Simulation summary

compound, space group, case, experimental value, theory, remark, net magnetization [μ_B/atom]
Zr2FeIn, P4/mmm, "(110) surface, 6.7 Å film", -, DFT-PBEsol, doubtful, 0.05
double perovskite Ba2CoWO6, -, -, "saturation moment per atom 0.21 μB (in a saturating field, 1.6 K, pulsed-field magnetization)", DFT (LDA), -, 0.30
rhombohedral Fe5Al2(0001), #166, film thickness 11.6 Å, -, DFT-HSE06, -, 1.95
trigonal InMnGaF6, #149, -, -, DFT-PBEsol, -, 0.56
tetragonal YFeB(100), #129, film thickness 5.3 Å, -, DFT-PBEsol, -, 0.00
rhombohedral NaCrSe2(11-20), #160, film thickness 7.4 Å, -, r2SCAN+rVV10, -, 0.75
hexagonal TaWCo4(10-10), #186, film thickness 4.0 Å, -, DFT-PBEsol, -, 0.38
trigonal Li3NdBi2, #164, -, -, rMS-RPBEl, -, 0.51
trigonal MnHfSb2(10-10), #164, film thickness 6.9 Å, -, DFT-HSE06, -, 1.06
Fe4CoAl, -, "(110)-cut slab, approximately 8 Å thick, with Ga on the outermost Al sites", -, DFT-r2SCAN, -, 2.05
Cd2Mn3O8, C2/m, "(110) surface, 5.0 Å film", -, DFT-PBEsol, not the ground state, 0.69
hexagonal CePdP, #194, -, -, HISS, -, 0.34
MoMnAs, -, "(110) film, about 8 Å thick (on the ordered crystal's own axes), with Cr for the outermost Mn", -, DFT-r2SCAN, doubtful, 0.46
dhcp FeH(11-20), -, film thickness 3.9 Å, -, DFT-HSE06, -, 1.47
Rb2LiTiCl6, P-3m1, "(10-10) surface, 18.1 Å film", -, SOGGA, -, 0.10
U2Ir2Tl, P4/mbm, -, -, EV93, -, 0.62